Simulation summary

| compound | space group | case | functional | atomic volume [A^3/atom] | measured |
|---|---|---|---|---|---|
| Sn2GeSi | Pmm2 | - | GFN1-xTB (tight binding) | 27.6 | - |
| Y3MoO6 | R-3 | - | GAM | 14.6 | - |
| Mg3Pt2PdGa3 | P-62m | - | HSEsol | 16.5 | - |
| LiSr2AgAs2 | P-6m2 | - | GGA-PBEsol | 23.6 | - |
| Sc5AlSb6 | R3 | - | GGA-PBEsol | 30.0 | - |
| CaLaTi2O6 | R32 | - | MS-PBEl | 12.0 | - |
| InAlBSb3 | Cm | - | GGA-PBEsol | 26.9 | - |
| AgGaSTe | Cc | - | GGA-PBEsol | 25.0 | - |
| CaLaSe2 | P4/mmm | - | GGA-PBEsol | 26.4 | - |
| Ba4Mg4Cu3Ag | I4mm | - | GGA-PBEsol | 28.7 | - |
| CuZr3N | Pmmm | - | GGA-PBEsol | 16.7 | - |
| hafnium dioxide | P-3m1 | - | r²SCAN+D3(BJ) | 13.9 | HfO2 (P21/c): volume 11.53 Å³/atom (diffraction) |
| Na2ScO6Br | R-3 | - | GGA-PBEsol | 10.9 | - |
| full-Heusler TiPd2Sn | - | - | PBEsol+D3(BJ)-ATM | 15.8 | - |
| ZnAt2 | C2/c | - | HSE06+D3 | 43.4 | - |
| InAlPSb | Pmm2 | -2% biaxial strain in the (001) plane | PBEsol+D3(BJ) | 25.7 | - |
| Co2Al5 | C2/m | - | HISS | 12.8 | Co2Al5 (P63/mmc): volume 13.67 Å³/atom (diffraction) |
| Ti3Au2Ga | P4/mmm | - | PET-OMAD-S (machine-learned potential) | 15.8 | - |
| Mg2Zn3S2Se3 | R3m | - | r²SCAN+rVV10 | 22.5 | - |
| CaMgAgAuZn | C2221 | - | HSE | 21.8 | - |
| Sc6Si2GeSe3 | C2/m | - | PET-OMat-S (machine-learned potential) | 20.8 | - |
| TaTiMo2P4 | Pmm2 | - | GGA-PBEsol | 14.6 | - |
| Ca6S5Se | C2/m | under 2 GPa | PET-OMAD-S (machine-learned potential) | 22.1 | - |
| Ca2Pt3Si | R-3m | - | HISS | 17.8 | - |
| FeCo2Ga | Fm-3m | +1.5% uniaxial deformation along [111] | GGA-PBEsol | 11.3 | unstrained FeCo2Ga (Fm-3m): volume 11.80 Å³/atom (diffraction) |
| LuAt3 | Cmcm | - | PET-MAD-S 1.6+D3(BJ) (machine-learned potential) | 40.1 | - |
| NaZnP | P-6m2 | - | r²SCAN | 20.5 | - |
| Na2AgCuTe2 | P-6m2 | - | r²SCAN | 25.2 | - |
| CaMgAgY | F-43m | +1.2% uniaxial deformation along [110] | r²SCAN | 26.4 | - |
| BeZn4S4Se | Imm2 | - | optPBE-vdW | 19.8 | - |
| CaRhAlSi2 | I-4m2 | - | GGA-PBEsol | 16.6 | - |
| platinum | - | +1% uniaxial deformation along [111] | GGA-PBEsol | 15.1 | unstrained Pt (Fm-3m): volume 15.09 Å³/atom (diffraction) |